{"formula": "In4Ga6ScAlN12", "sg": "Cm", "xc": "GFN1-xTB (tight binding)", "V/N [A^3/atom]": 13.8}
{"formula": "2H graphite (carbon)", "xc": "optB88-vdW", "V/N [A^3/atom]": 8.9, "experimental value": "volume = 8.82 Å³/atom (diffraction)"}
{"formula": "BaI2", "sg": "Pnma", "xc": "DFT-r2SCAN", "V/N [A^3/atom]": 43.2, "experimental value": "volume = 42.18 Å³/atom (diffraction)"}
{"formula": "ordered Si1.5Ge0.5C", "sg": "C2", "xc": "PET-OMat-S (machine-learned potential)", "V/N [A^3/atom]": 13.6}
{"formula": "HfTi2N3", "sg": "P-3m1", "xc": "PET-MAD-S 1.6 (machine-learned potential)", "V/N [A^3/atom]": 10.3}
{"formula": "Ni3Sn", "sg": "Pmmn", "xc": "MACE-MPA-0 (machine-learned potential)", "V/N [A^3/atom]": 12.9, "experimental value": "Ni3Sn (Fm-3m): volume = 13.37 Å³/atom (diffraction)"}
{"formula": "C49-titanium disilicide", "xc": "SevenNet-l3i5 (machine-learned potential)", "V/N [A^3/atom]": 14.3, "experimental value": "TiSi2 (Fddd): volume = 14.14 Å³/atom (diffraction)"}
{"formula": "Bi3GaO6", "sg": "R3", "xc": "WC", "V/N [A^3/atom]": 14.7}
{"formula": "TiAlO3", "sg": "R3c", "xc": "DFT-PBEsol", "V/N [A^3/atom]": 9.5}
{"formula": "antiperovskite Sr3PbO", "sg": "Pm-3m", "xc": "LAK", "V/N [A^3/atom]": 28.7, "experimental value": "volume = 27.32 Å³/atom (diffraction)"}
{"formula": "Ta3Nb3PN5", "sg": "C2", "xc": "DFT-PBE", "V/N [A^3/atom]": 11.8}
{"formula": "ordered Al0.75Ga0.25N", "sg": "Pm-3m", "xc": "MACE-MPA-0 (machine-learned potential)", "V/N [A^3/atom]": 8.7}